First-principles data

Q: What does r²SCAN give for Hf$_2$Nb$_2$WC$_5$ [R-3m, rhombohedral]?
A: The crystallographic density D$_x$ is 11.38 g/cm^3 and the mean nearest-neighbor separation is 2.243 Å.

Task: estimate the HSE06 result for PbCd$_2$ZnSe$_4$ [P1, triclinic].
Answer: relative energy vs. the Pm ordering with 62% heteroatomic pairs -1.674 meV per atom

Task: estimate the GAM result for Sr$_2$Au$_2$PAs [P-6m2, hexagonal] (under uniaxial strain of +1.2% in the [11-20] direction).
Answer: volume per atom 25.5 Å3/atom

As measured, C6H4F8N2O6 (P-1) has a volume of 11.69 Å³/atom (293 K, diffraction).
Task: estimate the rVV10 result for C6H4F8N2O6 [P-1].
Answer: volume per atom 10.5 Å3/atom

Task: estimate the LDA result for C$_{10}$H$_{12}$N$_4$O$_5$Te [P1, triclinic] (remark: doubtful: it includes the strain energy of another functional's geometry).
Answer: heat of formation -0.50 eV atom⁻¹

Task: estimate the r²SCAN result for Ni7Sb [Fm-3m].
Answer: calculated bandgap 0.00 eV

Q: What does PBEsol give for NaSnPO5 [C2/c]?
A: The calculated bandgap is 3.24 eV.

Task: estimate the HSE12 result for Ni$_{12}$AlAgCu$_2$ [P-1, triclinic] ((010) plane strained biaxially by +3%).
Answer: electronic DOS in a window of about ±0.4 eV centered on the Fermi energy 0.187 states/eV per atom, spin polarisation near the Fermi level 10.74 % and maximum spin magnetic moment on a single atom 0.973 μB

Q: What does r²SCAN give for SnPb2Si13 [P-42m]?
A: The arithmetic mean of the Voigt and Reuss shear moduli is 52.12 GPa, the E$_{VRH}$ is 128.0 GPa, the C11 is 130.5 GPa, the C12 is 52.78 GPa, the C13 is 51.94 GPa and the C33 is 132.3 GPa.

Q: What does optB86b-vdW give for CuCr$_4$AlSe$_8$ [F-43m, cubic] (under uniaxial strain of +2% in the [110] direction)?
A: The net magnetic moment μ is 0.85 μB per atom.

Q: What does HISS give for Ba$_2$Pt$_6$Si [C2/m, monoclinic]?
A: The electronic DOS in a window of about ±0.2 eV centered on the Fermi energy is 0.177 states/eV per atom.

In the lab, Sb2S3 (amorphous) at ambient pressure shows a refractive index of 3.148 (at 633 nm, ellipsometry).
Task: estimate the PBEsol result for Sb$_2$S$_3$ [R-3c, rhombohedral] (at a pressure of 1.5 GPa) (remark: doubtful: it relaxed to a cell whose proportions differ from the given one's by over 8%).
Answer: onset energy of strong light absorption (abs. coeff. 10/μm) 1.223 eV, optical reflectivity at a wavelength of 589 nm 51.88 %, optical constant n at 589 nm 4.502, extinction coefficient k at 589 nm 2.675, optical constant n at 193 nm 1.268 and extinction coefficient k at 193 nm 1.810